DFT results

calcium magnesium silicide (Ca₃MgSi₆) (Pm)
functional: r2SCAN
crystallographic density Dx: 2.126 g/cm^3
average nearest-neighbour interatomic distance: 2.559 Å
cell parameter a: 6.496 Å
lattice parameter b: 4.153 Å
c-axis lattice parameter: 9.068 Å
lattice angle β of the conventional cell: 91.35 degrees

Sr3Al2O6 (I4/mmm), +1.2% biaxial strain in the (100) plane
functional: rigid-ion Morse (force field)
strain-induced change in total energy: 1.019 meV per atom
avg. in-plane stress (+ = tension): 1.014 GPa

titanium tin arsenide (Ti₆Sn₂As) (P-62m)
functional: PET-MAD-S 1.6 (machine-learned potential)
remark: without LO-TO splitting
highest-frequency Γ mode without LO–TO splitting: 312 cm^-1

Mn2Fe3Co2 (Cm)
functional: r2SCAN
remark: doubtful
volume per atom: 12.2 Å³ per atom

gold selenide (Au₂Se) (Pn-3m)
functional: HSE06
electron band mass: 0.31 m₀

TaNbRu3 (Cmcm)
functional: BEEF-vdW
remark: doubtful: it includes the strain energy of another functional's geometry
E_form: -0.20 eV atom⁻¹

intermetallic WFe₂Ni (P4/mmm)
functional: LDA
remark: doubtful
volume per atom: 11.0 Å³ per atom

titanium nickel silicide (Ti₂NiSi₂) (P4/mbm), fixed Ti₂IrSi₂ cell
functional: HSE12+SOC
theoretical band gap Eg: 0.00 eV

MgBe4SSe4 (R3m), +3% biaxial strain in the (10-10) plane
functional: HSE06
theoretical band gap Eg: 2.82 eV

nickel sulfide (NiS₂) (P6₃mc), -1.2% strain applied along the [11-20] axis
functional: r2SCAN+D3(BJ)
volume per atom: 16.0 Å³ per atom
measured: unstrained NiS2 (Pa-3): volume = 15.33 Å³/atom (diffraction)

Na₂SnBrI₃ (I4mm)
functional: PBEsol
hole eff. mass (directional harmonic avg.): 0.113 m₀

Fe₇Mo₆ mu phase
functional: mBEEF
density of states within about 0.4 eV of the Fermi energy: 0.915 states/eV per atom
spin polarization around the Fermi energy: -8.81 %
maximum local spin moment: 2.209 μ_B

rock-salt SnTe, uniaxially strained by +1.5% along [111], zero transverse strain
functional: HSE06
theoretical Eg^dir: 0.357 eV
median optical transition energy E_med: 1.717 eV
measured: unstrained SnTe (Fm-3m): band gap = 0.18 eV

intermetallic NbIrCoAl (P4₂/mmc)
functional: SCAN
remark: doubtful: it includes the strain energy of another functional's geometry
E_form: -0.68 eV atom⁻¹

nickel palladium germanide (NiPd₃Ge₄) (Pm)
functional: r2SCAN
density of states within about 0.2 eV of the Fermi energy: 0.280 states/eV per atom

vanadium palladium silicide (VPd₄Si₅) (P3m1)
functional: HSE06
density of states within about 0.2 eV of the Fermi energy: 0.338 states/eV per atom